Calculated properties

According to GGA-PBEsol, a slab cut parallel to the (0001) plane of Ti3Pb (≈10 Å thick, Pb → Sn substitution at the outermost Pb sites) has a workfunction of 4.3 eV.
According to WC, a ZrTiSi2(100) slab [Pmn2_1] (5.6 Å thin film) has a workfunction of 3.7 eV.
According to PBE+D3(BJ), Cl substituting for S (Cl_S) in In4Se3S [P3m1] (site fraction 1/4) (remark: doubtful: the moment doesn't fit the electron count, so bands are partly filled on this k-mesh) has a total magnetic moment per cell of 0.556 Bohr magnetons and a highest spin magnetic moment among all atomic sites of 0.049 Bohr magnetons.
At the GGA-PBE level, BaSrAu10 [P6/mmm] shows a density of states within about 0.4 eV of the Fermi energy of 0.371 states/eV per atom.
According to HSE, a HgCd2S2Se(11-20) slab [P3m1] (6.4 Å thin film) has an E_vac − E_CBM of 4.1 eV.
According to GGA-PBE, the (11-20) surface of BaCaGa4P4 [P-3m1] (5.9 Å film) has a density of states within about 0.2 eV of the Fermi energy of 0.399 states/eV per atom.
At the GGA-PBEsol level, a MgZnO2(11-20) slab [R3m] (8.2 Å thin film) (remark: doubtful: it includes the strain energy of another functional's geometry) shows a surface energy per unit area of 1.4 J/m².
At the HSE06@PBE level, a 2D sheet of Hf2SnSO5 (remark: doubtful) shows an E_vac − E_CBM of 3.9 eV.
At the r²SCAN level, a neutral Li antisite on the Be site (Li_Be) in LiBeIrCu [F-43m] (32 atoms per supercell, pure elements as reference) shows a ΔE_f of 1.3 eV.
According to r²SCAN+D3(BJ), Ta substituting for Hf (Ta_Hf) in HfZrS3Te [P3m1] (site fraction 1/4) (remark: doubtful) has a density of states within about 0.4 eV of the Fermi energy of 0.273 states/eV per atom.
At the GGA-PBEsol level, a 2D sheet of HfSn3Te2S6 (remark: doubtful) shows a mixing energy relative to isostructural HfSn3S8 and HfSn3Te8 sheets of 7.964 meV per atom.
According to GGA-PBEsol, a GaAl3N4(11-20) slab [P3m1] (7.8 Å thin film) has a surface energy per unit area of 2.3 J/m².
At the PBEsol+D3 level, Ag2AlGaAs2I2 [C2] (remark: doubtful: it includes the strain energy of another functional's geometry) shows an E_f of -0.2 eV/atom.
According to RPBE, a Cu4Zn(110) slab [I4/m] (8.2 Å thin film) has a workfunction of 4.1 eV.
At the vdW-DF level, a 2D sheet of gamma-gallium selenide [R3m] (3 monolayers) shows a theoretical smallest direct gap of 1.370 eV. In the lab, GaSe (R3m) shows a band gap of 3.5 eV (film, doped, 1 layer, 77 K, Scanning tunnelling spectroscopy).
According to PET-OMat-S (machine-learned potential), Fe2CoPd [P4/mmm] (remark: without LO-TO splitting) has an ω_max(Γ) of 244 cm-1.